crystal & symmetry & system & theory & remark & result & experimental value \\
\hline
G-phase Al$_{16}$Co$_{7}$Zr$_{6}$ & - & (110) surface, slab: large & DFT (r2SCAN) & - & r2SCAN-calculated hydrogen adsorption energy ΔE_H -1.138 eV & - \\
tetragonal Lu$_{5}$Si$_{4}$ & P4$_{1}$2$_{1}$2 & - & DFT (r2SCAN) & - & net spin moment 0.00 μB/atom & - \\
rhombohedral KS$_{2}$Sm & R$\bar{3}$m & - & r2SCAN+rVV10 & - & formation enthalpy -2.18 eV/atom & - \\
Bi16TiO19(SO3)7 & P1 & - & hybrid DFT (HSE06) & - & formation enthalpy -1.28 eV/atom & - \\
monoclinic As$_{3}$Se$_{4}$ & C2/m & (11$\bar{2}$) surface & r2SCAN+rVV10 & - & work function φ 4.66 eV & - \\
UZrN2 & R-3m & - & DFT (r2SCAN) & - & largest atomic magnetic moment 1.64 Bohr magnetons; spontaneous magnetization 0.46 T; absolute value of the spin polarization at E$_{F}$ 11 %; energetic preference for ferromagnetism over the lowest-lying alternative ordering 13 meV per magnetic atom & - \\
beta-silver aluminate & - & - & DFT (r2SCAN) & - & net spin moment 0.00 μB/atom & - \\
monoclinic Ba$_{7}$F$_{8}$In$_{2}$Se$_{6}$ & C2/m & - & DFT (r2SCAN) & - & average volume per atom 24.3 Å^3/atom & volume 23.82 Å³/atom (153 K, diffraction) \\
Ag2HgGeSe2S2 & C2 & gap: HSE06, wavelength: 589, thickness: 500 & r2SCAN with spin-orbit coupling, by independent particles and with the shift to HSE06's gap & - & polarization anisotropy of the absorption onset with spin-orbit coupling 0.24 eV; α at 589 nm with spin–orbit interaction 10.07 per μm; maximum theoretical photovoltaic efficiency of a 500 nm thick absorber layer including spin-orbit coupling 29.8 %; high-frequency dielectric constant in the independent-particle approximation with spin-orbit coupling 8.08 & - \\
monoclinic B$_{2}$BaS$_{4}$ & Cc & - & hybrid DFT (HSE06) & - & computed lowest direct bandgap 3.69 eV & - \\
orthorhombic Ba$_{2}$Se$_{3}$Zn & Pnma & - & DD-r2SCANH with spin-orbit coupling & - & DD-r2SCANH minimum direct gap minus fundamental gap 0.00 eV & - \\
orthorhombic Ge$_{6}$Hf$_{5}$Sc$_{5}$ & Amm2 & (100) surface & DFT (r2SCAN) & on the Sc side of (100), C next to Sc, H to Hf and Sc & adsorption energy ΔE$_{ads}$ of CH$_{4}$ dissociated into neighboring fragments, calculated with r2SCAN -1.10 eV & - \\